Simulation summary

Compound  Symmetry  Case  Functional  Remark  Result  expt.
gas-phase dissociative ionization e⁻ + BCl2(NHtBu) → BCl2 + NHtBu⁺ (rearranged) + 2 e⁻  -  -  PBE0-D3(BJ)//ωB97X-D3(BJ)  not checked against measurements  minimum energy thermochemically required for the reaction at 0 K 10.35 eV  -
Ru(0001), with a quarter layer of O in hcp hollows (2×2)  -  B atom (bonded to 3 C, and to O of the surface) of intact adsorbed BMe3, coverage 0.99 per nm²  r2SCAN ΔSCF on r2SCAN+rVV10 geometries  not checked against measurements  core-level B 1s binding-energy shift (relative to B bonded to 3 C in gaseous BMe3, after adding the adsorbate-free surface's work function) -2.57 eV; initial-state part of the B 1s shift (relative to B bonded to 3 C in gaseous BMe3, after adding the adsorbate-free surface's work function) 0.19 eV; final-state (screening) part of the B 1s shift (relative to B bonded to 3 C in gaseous BMe3, after adding the adsorbate-free surface's work function) -2.76 eV  -
Ru_Mo defect 2.1 Å below the Mo(110) surface  -  -  RPBE on rescaled rev-vdW-DF2 geometries  the same calculation in rev-vdW-DF2 missed its lab check on pure metals  energy to replace one molybdenum atom with ruthenium using the elemental solids as reservoirs 0.63 eV; segregation energy E_seg with respect to the same type of site at a depth of 4.4 Å (negative if this site is favoured) 0.04 eV  -
amorphous indium gallium oxide with an atomic In:Ga ratio of 1:5  -  13 O atoms (those within 4 Å of the defect) at an O vacancy (charge +2; the missing O was bonded to 1 In and 3 Ga; nearest metals In at 2.0 Å, Ga at 2.2 Å, Ga at 2.4 Å, Ga at 2.8 Å and Ga at 3.3 Å)  DFT (r2SCAN)  not checked against measurements; a learned potential made the glass; includes a lasting rearrangement of the glass; without the cell's charged background, about 0.2 eV higher per unit of positive charge  mean initial-state O 1s core-level shift (CLS) in binding energy vs. the same atoms without the defect 0.32 eV  -
gas-phase dissociation GeF4(PMe3) → GeF3(PMe3) + F  -  -  ωB97M-V//ωB97X-D3(BJ)  not checked against measurements  ΔE_diss(0 K) 5.17 eV  -
non-crystalline InGaZnO₄  -  Ga atom (bonded to 4 O; 2.92 Å from the defect) at interstitial H (charge -1; as a hydroxyl; nearest metals Ga at 2.5 Å, Ga at 2.5 Å, Ga at 2.8 Å, Ga at 2.9 Å and In at 3.0 Å)  HSE06 on r2SCAN geometries  such values missed their lab check; a learned potential made the glass; metals trap two of the electrons, and in HSE06 such forms are almost never as stable as charge +1; includes a lasting rearrangement of the glass; the sign means little, as η is near 1  nuclear quadrupole coupling constant C_Q of ⁷¹Ga -13.6 MHz  -
initially bare W(110), then modified (added H: 4.7 per nm²)  -  recoil ejection of H from the surface, kick along the outward normal to the H atom, which has 3 H-W bonds to the surface and is outermost, 0.85 nm² cell at 0 K  r2SCAN+rVV10 on r2SCAN geometries  the same calculation in r2SCAN missed its lab check on differences between elements' cohesive energies  energy to remove a neutral H atom to infinity without relaxation 3.21 eV  -
AlN(10-10), with one OH on each top Al and one H on each top N, after replacing 4.3 OH per nm² by Cl  -  0.93 nm² cell  r2SCAN+rVV10  the starting surface has a lower form  average Bader charge, before surface modification, on surface Al atoms that receive 1 added Cl 2.52 e; final-state mean Bader charge of surface aluminum bonded to 1 added Cl 2.50 e; mean d(Al–N) of intact back bonds, pre-modification, surface Al receiving 1 added Cl 1.893 Å; dbb(Al–N), mean over intact back bonds, after modification, surface Al bonded to 1 added Cl 1.889 Å  -
diamond-cubic C Σ3 (551̄)/(117)[11̄0] ATGB  -  -  hybrid DFT (HSE06)  not checked against measurements; may not be converged; the boundary was relaxed in a higher electronic state  work of separation 8.78 J m-2  -
SnNiY  Pnma  c > a > b  DFT (r2SCAN)  -  a-axis length 7.149 Å; cell length b 4.449 Å; unit-cell edge length c 7.641 Å  a = 7.104, b = 4.444, c = 7.666 Å (Guinier powder X-ray diffraction, on the paper's own axes)
gas-phase dissociation InH(OMe)⁺ → InH + OCH3⁺ (rearranged)  -  -  ωB97M-V//ωB97X-D3(BJ)  not checked against measurements  fragmentation energy at 0 K 1.97 eV  -
SiBCN (amorphous, 8 at% H, model formula Si₂₈B₂₄N₅₄C₈H₁₀)  -  reaction Si-C + NH3 → Si-NH2 + H-C of one molecule with one Si-C bond, one representative site, d(Si–C) = 1.88 Å, attacked Si bound to 3 N + 1 C, leaving C to 1 B + 3 Si, ∠Si–C–X = 77°, 99°, 115°  r2SCAN on r2SCAN+rVV10 geometries  barely checked against measurements; the glass is a bond-switching model; other bonds change too; this glass's gap and easiest reactions may be those of defects; probably about 0.2 eV too low, to judge by coupled cluster on molecules; the highest of 2 saddles; the H passes by way of another atom; a higher saddle may lie on the way; the search may have missed a lower form; counted from a lower form of the glass  saddle-point energy (isolated molecule + pristine glass taken as zero) 3.20 eV  -
Al₀.₆₇Sc₀.₃₃N with 4.17% cation-site La doping in the layered-hexagonal (h-BN-type) phase, layers held planar  -  zero pressure, one Al₃₀Sc₁₆La₂N₄₈ SQS  HSE06 on r2SCAN+rVV10 geometries  not checked against measurements  ΔE_VBM with respect to the wurtzite phase (aligned at anion sites) 0.96 eV; ΔEc relative to wurtzite (anion-aligned) -0.68 eV  -
reaction [VO₂(OH)₂]⁻(aq) ⇌ [VO₃(OH)]²⁻(aq) + H⁺(aq)  -  -  DLPNO-CCSD(T)/CBS//B3LYP-D4 plus ωB97M-V/SMD solvation with no outer waters and a literature proton hydration energy  the same calculation in ωB97M-V/SMD missed its lab check; the method's mean absolute error on like measurements is 4.4 log units; a large T1 diagnostic  pK_a at 25 °C 16.7  -
clean InP(001)-(2×4) in the mixed-dimer model  -  neutral Ga atom on In's site, in-plane supercell area 2.77 nm²  r2SCAN+rVV10  -  average Ga–host bond length in the topmost atomic layer 2.57 Å; mean length of the Ga atom's bonds to the host (in the second atomic layer (a fourfold site next to one cation)) 2.52 Å; mean length of the Ga atom's bonds to the host (in the second atomic layer (a fourfold site next to two cations)) 2.56 Å; mean length of the Ga atom's bonds to the host (in the second atomic layer (a threefold site next to one cation)) 2.48 Å; mean length of the Ga atom's bonds to the host (in the fourth atomic layer) 2.38 Å; average Ga–host bond length for Ga in the sixth atomic layer 2.39 Å  -
heavily antimony-doped 4H-SiC (P6_3mc) with 1.56% silicon-site substitution (7.6×10²⁰ cm⁻³)  -  periodic neutral impurity centers of 3m symmetry, hexagonal site with a first shell of 4 C, pristine r2SCAN lattice vectors, non-SOC calculation  LAK on r2SCAN geometries  not checked against measurements; another form is close in energy, and other methods may prefer it  number of free electrons per dopant atom 1  -